DFT results

Crystal	Space group	Functional	Result	experiment
triclinic lead tungsten oxide Pb3WO6	P1	DFT-r2SCAN	crystal density 9.38 g/cc; atomization energy per atom 5.04 eV/atom	-
tetragonal copper vanadium sulfide Cu3VS4	I-42m	DFT-HSE06	computed band-gap energy 0.73 eV	Cu3VS4 (P-43m): optical gap 1.3 eV (at an unstated temperature, by infrared absorption)